Computed values

compound	symmetry	case	functional	theoretical direct gap Eg,dir [eV]	experimental value
ZnPbNP(11-20) surface	P3m1, trigonal	t_film = 3.8 Å	PBE+D3(BJ)	0.695	-
Cd2HgSTe2(010) surface	Imm2, orthorhombic	t_film = 8.9 Å	HSE06@PBE	1.431	-
metacinnabar (HgS)	-	(110) surface, t_film = 4.2 Å	r²SCAN+rVV10	1.448	HgS (F-43m): optical gap 0.54 eV (film, absorption edge from transmission and reflection)
PbI2	Cmce, orthorhombic	2D sheet, 2L	HSE06@PBE	3.167	PbI2 (R-3m): band gap 2.98 eV (film, 1 layer, scanning tunnelling spectroscopy)
ZrSnS4	P2/m, monoclinic	-	r²SCANh	1.325	-
NaCl-type LuN(110) surface	-	t_film = 10.1 Å	HSE06+D3(BJ)	1.616	bulk LuN (Fm-3m): smallest direct gap 1.55 eV (optical absorption edge)
fluorite-type BaF2(111) surface	-	t_film = 3.6 Å	HSE06 hybrid DFT	7.331	bulk BaF2 (Fm-3m): smallest direct gap 11.0 eV (far-UV reflectance)
MoO3-II	P21/m	sheet, 2 layers	HSEsol	3.866	MoO3 (orthorhombic alpha-MoO3, Pnma): smallest direct gap 3.2 eV (nanostructure, diffuse reflectance spectroscopy)